ErCuNiSi2 [I-4m2] by MACE-MPA-0 (machine-learned potential) (remark: without LO-TO splitting) → ω_max(Γ) 410 cm-1
MoCrS₄ [P6̄m2, No. 187] by PBE+D3(BJ) (remark: doubtful: the gap is so narrow that the bands may be inverted) → CBM effective mass 1.22 m_0
Sr₂ZrHfO₆ [Pmm2, No. 25] by SevenNet-0+D3(BJ) (machine-learned potential) → frequency of the lowest Γ-point optical mode (negative values denote imaginary frequencies) 43.94 cm-1
Cu₂GaN₂I [I4̄m2, No. 119] by BLYP → frequency of the lowest Γ-point optical mode (negative values denote imaginary frequencies) 85.47 cm-1
GeHfO₃ [Pm3̄m, No. 221] by MACE-MPA-0 (machine-learned potential) → cell volume per atom 13.8 A^3/atom
FeCo₃ [P4/mmm, No. 123], biaxially strained by +2% in the (001) plane by MACE-MPA-0 (machine-learned potential) (remark: doubtful: it relaxed to a cell whose proportions differ from the given one's by over 8%) → strain energy Es 1.621 meV/atom, average in-plane stress (σxx + σyy)/2 (tensile > 0) 0.876 GPa
Mn6AuAlC2 [P4/mmm] by r2SCAN (remark: doubtful: it includes the strain energy of another functional's geometry) → formation energy -0.17 eV/atom
LaInN2 [P4/mmm] by r2SCAN+rVV10 → mean density of states in a window of roughly ±0.2 eV centred on EF 0.263 states/eV per atom, mean Fermi velocity ⟨vF⟩ 2.815 10⁵ m/s
EuRu₂CGe [Cmcm, No. 63] by PBE+U → a 4.085 Å, unit-cell edge length b 11.07 Å, lattice constant c 7.344 Å
Sn3Si5 [P3m1] by GFN1-xTB (tight binding) → frequency of the lowest Γ-point optical mode (negative values denote imaginary frequencies) 31.67 cm-1
Hf2S [P63/mmc], +1.5% biaxial strain in the (11-20) plane by LDA → calculated band gap 0.00 eV
Fe₃RhN [Pm3̄m, No. 221], biaxially strained by +0.8% in the (111) plane by PBE → mean density of states in a window of roughly ±0.2 eV centred on EF 1.162 states/eV per atom, DOS spin polarization near EF -7.40 %, largest on-site spin moment 2.197 μB
aluminum nitride [F4̄3m, No. 216] by PW91 → calculated minimum direct energy gap 4.041 eV; vs experiment: AlN (F-43m): smallest direct gap = 5.93 eV (film, spectroscopic ellipsometry)
Al₁₃Os₄ [C2/m, No. 12] by PET-OMAD-S (machine-learned potential) → cell volume per atom 15.2 A^3/atom
tetragonal CuZr₂ by LDA → a 3.164 Å, lattice constant c 10.92 Å, density ρ 7.473 g/cm3, mean nearest-neighbour distance 2.793 Å; vs experiment: a = 3.227, c = 11.206 Å (C11b)
beta-trilithium phosphate [Pmn2₁, No. 31] by HSE06@PBE → calculated minimum direct energy gap 7.800 eV; vs experiment: Li3PO4 (γ, Pnma): band gap = 8.0 eV (single crystal)